Simulation summary

cubic Ba₂BiMnO₆ (Fm3̄m, no. 225)
functional: r2SCAN+U
plasma frequency ωp: 2.14 eV
√⟨v_F²⟩: 5.39 ×10⁵ m/s
resistivity–mean free path product (ρλ): 59.3 ×10⁻¹⁶ Ω m²

SrRh2Ge2 (I4/mmm)
functional: r2SCAN meta-GGA
plasma frequency ωp: 4.08 eV
√⟨v_F²⟩: 6.82 ×10⁵ m/s
resistivity–mean free path product (ρλ): 20.9 ×10⁻¹⁶ Ω m²
lowest free-carrier plasma energy: 3.58 eV
highest plasma frequency ωp in any direction: 4.94 eV
product of resistivity and electron mean free path along the most favourable axis: 16.9 ×10⁻¹⁶ Ω m²

SrBi2InO6 (R3)
functional: r2SCAN meta-GGA
plasma frequency ωp: 0.91 eV
√⟨v_F²⟩: 1.88 ×10⁵ m/s
resistivity–mean free path product (ρλ): 119 ×10⁻¹⁶ Ω m²
lowest free-carrier plasma energy: 0.82 eV
highest plasma frequency ωp in any direction: 1.06 eV
product of resistivity and electron mean free path along the most favourable axis: 96.4 ×10⁻¹⁶ Ω m²

orthorhombic La₄Co₃Ni (Pmm2, no. 25)
functional: r2SCAN meta-GGA
plasma frequency ωp: 1.79 eV
√⟨v_F²⟩: 2.10 ×10⁵ m/s
resistivity–mean free path product (ρλ): 35.0 ×10⁻¹⁶ Ω m²
lowest free-carrier plasma energy: 1.12 eV
highest plasma frequency ωp in any direction: 2.42 eV
product of resistivity and electron mean free path along the most favourable axis: 20.6 ×10⁻¹⁶ Ω m²

MgNiSi (I4/mmm)
functional: r2SCAN meta-GGA
plasma frequency ωp: 5.26 eV
√⟨v_F²⟩: 5.70 ×10⁵ m/s
resistivity–mean free path product (ρλ): 11.1 ×10⁻¹⁶ Ω m²
lowest free-carrier plasma energy: 3.29 eV
highest plasma frequency ωp in any direction: 6.00 eV
product of resistivity and electron mean free path along the most favourable axis: 8.55 ×10⁻¹⁶ Ω m²

triclinic KPtS₂O₉ (P1̄, no. 2)
functional: r2SCAN meta-GGA
plasma frequency ωp: 1.65 eV
√⟨v_F²⟩: 2.00 ×10⁵ m/s
resistivity–mean free path product (ρλ): 134 ×10⁻¹⁶ Ω m²
lowest free-carrier plasma energy: 0.13 eV
highest plasma frequency ωp in any direction: 2.84 eV
product of resistivity and electron mean free path along the most favourable axis: 55.1 ×10⁻¹⁶ Ω m²

orthorhombic Tm₃Pt₂Ga₉ (Immm, no. 71)
functional: r2SCAN meta-GGA
plasma frequency ωp: 4.14 eV
√⟨v_F²⟩: 6.57 ×10⁵ m/s
resistivity–mean free path product (ρλ): 20.3 ×10⁻¹⁶ Ω m²
lowest free-carrier plasma energy: 2.88 eV
highest plasma frequency ωp in any direction: 4.71 eV
product of resistivity and electron mean free path along the most favourable axis: 15.5 ×10⁻¹⁶ Ω m²

orthorhombic Ag₂SbTe₂Se (Cmc2₁, no. 36)
functional: r2SCAN+rVV10
plasma frequency ωp: 1.99 eV
√⟨v_F²⟩: 2.77 ×10⁵ m/s
resistivity–mean free path product (ρλ): 36.9 ×10⁻¹⁶ Ω m²
lowest free-carrier plasma energy: 1.81 eV
highest plasma frequency ωp in any direction: 2.26 eV
product of resistivity and electron mean free path along the most favourable axis: 32.3 ×10⁻¹⁶ Ω m²

tetragonal BaNiPdSb₂ (I4̄m2, no. 119)
functional: r2SCAN meta-GGA
plasma frequency ωp: 4.43 eV
√⟨v_F²⟩: 6.24 ×10⁵ m/s
resistivity–mean free path product (ρλ): 16.1 ×10⁻¹⁶ Ω m²
lowest free-carrier plasma energy: 4.20 eV
highest plasma frequency ωp in any direction: 4.85 eV
product of resistivity and electron mean free path along the most favourable axis: 15.0 ×10⁻¹⁶ Ω m²

orthorhombic SrIr₂Ga₃ (Cmcm, no. 63)
functional: r2SCAN meta-GGA
plasma frequency ωp: 3.52 eV
√⟨v_F²⟩: 5.00 ×10⁵ m/s
resistivity–mean free path product (ρλ): 21.5 ×10⁻¹⁶ Ω m²
lowest free-carrier plasma energy: 3.36 eV
highest plasma frequency ωp in any direction: 3.67 eV
product of resistivity and electron mean free path along the most favourable axis: 19.4 ×10⁻¹⁶ Ω m²

BaMgZn2Al (I-4m2)
functional: r2SCAN meta-GGA
plasma frequency ωp: 4.25 eV
√⟨v_F²⟩: 6.16 ×10⁵ m/s
resistivity–mean free path product (ρλ): 18.1 ×10⁻¹⁶ Ω m²
lowest free-carrier plasma energy: 4.20 eV
highest plasma frequency ωp in any direction: 4.34 eV
product of resistivity and electron mean free path along the most favourable axis: 17.8 ×10⁻¹⁶ Ω m²

triclinic niobium metal (P1̄, no. 2)
functional: r2SCAN meta-GGA
plasma frequency ωp: 2.55 eV
√⟨v_F²⟩: 2.08 ×10⁵ m/s
resistivity–mean free path product (ρλ): 17.0 ×10⁻¹⁶ Ω m²
lowest free-carrier plasma energy: 2.34 eV
highest plasma frequency ωp in any direction: 2.82 eV
product of resistivity and electron mean free path along the most favourable axis: 14.8 ×10⁻¹⁶ Ω m²
experimental value: Nb (Im-3m): plasma energy 7.21 eV (from infrared Drude fit, optical), product of resistivity and mean free path 3.7 10⁻¹⁶ Ω m² (the empirical constant of Goodman and Kuhn)

tetragonal Ca₂Au₃ (P4/mbm, no. 127)
functional: r2SCAN meta-GGA
plasma frequency ωp: 4.57 eV
√⟨v_F²⟩: 7.63 ×10⁵ m/s
resistivity–mean free path product (ρλ): 19.2 ×10⁻¹⁶ Ω m²
lowest free-carrier plasma energy: 4.38 eV
highest plasma frequency ωp in any direction: 4.93 eV
product of resistivity and electron mean free path along the most favourable axis: 16.9 ×10⁻¹⁶ Ω m²

AuBe5-type ZrNi₅
functional: r2SCAN meta-GGA
plasma frequency ωp: 2.67 eV
√⟨v_F²⟩: 2.14 ×10⁵ m/s
resistivity–mean free path product (ρλ): 18.6 ×10⁻¹⁶ Ω m²
degree of transport spin polarisation: 17 %

cubic VMo₂Cr (Fm3̄m, no. 225)
functional: r2SCAN meta-GGA
plasma frequency ωp: 6.88 eV
√⟨v_F²⟩: 6.52 ×10⁵ m/s
resistivity–mean free path product (ρλ): 7.54 ×10⁻¹⁶ Ω m²

monoclinic Hf₂AgGa₃ (Cm, no. 8)
functional: r2SCAN meta-GGA
plasma frequency ωp: 3.48 eV
√⟨v_F²⟩: 4.84 ×10⁵ m/s
resistivity–mean free path product (ρλ): 20.3 ×10⁻¹⁶ Ω m²
lowest free-carrier plasma energy: 2.93 eV
highest plasma frequency ωp in any direction: 4.08 eV
product of resistivity and electron mean free path along the most favourable axis: 15.6 ×10⁻¹⁶ Ω m²

tetragonal Eu₂O₂Te (I4/mmm, no. 139)
functional: r2SCAN meta-GGA
plasma frequency ωp: 2.08 eV
√⟨v_F²⟩: 1.84 ×10⁵ m/s
resistivity–mean free path product (ρλ): 30.0 ×10⁻¹⁶ Ω m²
lowest free-carrier plasma energy: 0.52 eV
highest plasma frequency ωp in any direction: 2.52 eV
product of resistivity and electron mean free path along the most favourable axis: 21.1 ×10⁻¹⁶ Ω m²

orthorhombic Ba₂Pd₃As₃ (Immm, no. 71)
functional: r2SCAN meta-GGA
plasma frequency ωp: 3.16 eV
√⟨v_F²⟩: 5.09 ×10⁵ m/s
resistivity–mean free path product (ρλ): 27.7 ×10⁻¹⁶ Ω m²
lowest free-carrier plasma energy: 2.54 eV
highest plasma frequency ωp in any direction: 3.61 eV
product of resistivity and electron mean free path along the most favourable axis: 21.4 ×10⁻¹⁶ Ω m²

tetragonal YRuSb₂ (P4/nmm, no. 129)
functional: r2SCAN meta-GGA
plasma frequency ωp: 4.62 eV
√⟨v_F²⟩: 7.62 ×10⁵ m/s
resistivity–mean free path product (ρλ): 19.5 ×10⁻¹⁶ Ω m²
lowest free-carrier plasma energy: 2.54 eV
highest plasma frequency ωp in any direction: 5.36 eV
product of resistivity and electron mean free path along the most favourable axis: 15.4 ×10⁻¹⁶ Ω m²

cubic MgVRuRh (F4̄3m, no. 216)
functional: r2SCAN meta-GGA
plasma frequency ωp: 1.49 eV
√⟨v_F²⟩: 4.15 ×10⁵ m/s
resistivity–mean free path product (ρλ): 103 ×10⁻¹⁶ Ω m²

Ba2PdSn (R3m)
functional: r2SCAN+rVV10
plasma frequency ωp: 2.49 eV
√⟨v_F²⟩: 4.31 ×10⁵ m/s
resistivity–mean free path product (ρλ): 37.3 ×10⁻¹⁶ Ω m²
lowest free-carrier plasma energy: 1.57 eV
highest plasma frequency ωp in any direction: 2.84 eV
product of resistivity and electron mean free path along the most favourable axis: 30.0 ×10⁻¹⁶ Ω m²

orthorhombic MoIr₂Ge₃ (Pmc2₁, no. 26)
functional: r2SCAN meta-GGA
plasma frequency ωp: 2.98 eV
√⟨v_F²⟩: 2.59 ×10⁵ m/s
resistivity–mean free path product (ρλ): 16.3 ×10⁻¹⁶ Ω m²
lowest free-carrier plasma energy: 1.94 eV
highest plasma frequency ωp in any direction: 3.89 eV
product of resistivity and electron mean free path along the most favourable axis: 11.0 ×10⁻¹⁶ Ω m²

orthorhombic Sr₂ZnScO₅ (Cmc2₁, no. 36)
functional: r2SCAN meta-GGA
plasma frequency ωp: 1.16 eV
√⟨v_F²⟩: 1.13 ×10⁵ m/s
resistivity–mean free path product (ρλ): 46.3 ×10⁻¹⁶ Ω m²
lowest free-carrier plasma energy: 0.88 eV
highest plasma frequency ωp in any direction: 1.45 eV
product of resistivity and electron mean free path along the most favourable axis: 29.7 ×10⁻¹⁶ Ω m²

tetragonal LaNiP₂ (I4̄m2, no. 119)
functional: r2SCAN meta-GGA
plasma frequency ωp: 4.03 eV
√⟨v_F²⟩: 5.22 ×10⁵ m/s
resistivity–mean free path product (ρλ): 16.0 ×10⁻¹⁶ Ω m²
lowest free-carrier plasma energy: 3.82 eV
highest plasma frequency ωp in any direction: 4.41 eV
product of resistivity and electron mean free path along the most favourable axis: 13.1 ×10⁻¹⁶ Ω m²

Co3Ni4Rh2 (C2/m)
functional: r2SCAN meta-GGA
plasma frequency ωp: 5.17 eV
√⟨v_F²⟩: 3.79 ×10⁵ m/s
resistivity–mean free path product (ρλ): 9.55 ×10⁻¹⁶ Ω m²
lowest free-carrier plasma energy: 4.94 eV
highest plasma frequency ωp in any direction: 5.49 eV
product of resistivity and electron mean free path along the most favourable axis: 9.07 ×10⁻¹⁶ Ω m²

orthorhombic HfNbN₂ (Pbcm, no. 57)
functional: r2SCAN meta-GGA
plasma frequency ωp: 3.72 eV
√⟨v_F²⟩: 4.53 ×10⁵ m/s
resistivity–mean free path product (ρλ): 16.9 ×10⁻¹⁶ Ω m²
lowest free-carrier plasma energy: 1.72 eV
highest plasma frequency ωp in any direction: 5.25 eV
product of resistivity and electron mean free path along the most favourable axis: 8.89 ×10⁻¹⁶ Ω m²

cubic HfFePdAl (F4̄3m, no. 216)
functional: r2SCAN meta-GGA
plasma frequency ωp: 3.33 eV
√⟨v_F²⟩: 3.87 ×10⁵ m/s
resistivity–mean free path product (ρλ): 18.0 ×10⁻¹⁶ Ω m²

hexagonal scandium bismuthide (P6₃/mmc, no. 194)
functional: r2SCAN+rVV10
plasma frequency ωp: 2.29 eV
√⟨v_F²⟩: 5.30 ×10⁵ m/s
resistivity–mean free path product (ρλ): 54.4 ×10⁻¹⁶ Ω m²
lowest free-carrier plasma energy: 2.14 eV
highest plasma frequency ωp in any direction: 2.36 eV
product of resistivity and electron mean free path along the most favourable axis: 50.0 ×10⁻¹⁶ Ω m²

rhombohedral KYbS₂ (R3̄m, no. 166)
functional: r2SCAN meta-GGA
plasma frequency ωp: 0.75 eV
√⟨v_F²⟩: 1.05 ×10⁵ m/s
resistivity–mean free path product (ρλ): 131 ×10⁻¹⁶ Ω m²
lowest free-carrier plasma energy: 0.26 eV
highest plasma frequency ωp in any direction: 0.90 eV
product of resistivity and electron mean free path along the most favourable axis: 93.8 ×10⁻¹⁶ Ω m²

Y3Ni2Si3 (Cmcm)
functional: r2SCAN meta-GGA
plasma frequency ωp: 2.58 eV
√⟨v_F²⟩: 3.84 ×10⁵ m/s
resistivity–mean free path product (ρλ): 29.9 ×10⁻¹⁶ Ω m²
lowest free-carrier plasma energy: 2.01 eV
highest plasma frequency ωp in any direction: 3.05 eV
product of resistivity and electron mean free path along the most favourable axis: 23.2 ×10⁻¹⁶ Ω m²

monoclinic Ir₂Ga₉ (P2₁/c, no. 14)
functional: r2SCAN meta-GGA
plasma frequency ωp: 3.00 eV
√⟨v_F²⟩: 5.10 ×10⁵ m/s
resistivity–mean free path product (ρλ): 30.5 ×10⁻¹⁶ Ω m²
lowest free-carrier plasma energy: 2.28 eV
highest plasma frequency ωp in any direction: 3.62 eV
product of resistivity and electron mean free path along the most favourable axis: 23.0 ×10⁻¹⁶ Ω m²

HfZr2Au (P4/mmm)
functional: r2SCAN meta-GGA
plasma frequency ωp: 3.24 eV
√⟨v_F²⟩: 3.61 ×10⁵ m/s
resistivity–mean free path product (ρλ): 18.7 ×10⁻¹⁶ Ω m²
lowest free-carrier plasma energy: 2.79 eV
highest plasma frequency ωp in any direction: 3.45 eV
product of resistivity and electron mean free path along the most favourable axis: 16.6 ×10⁻¹⁶ Ω m²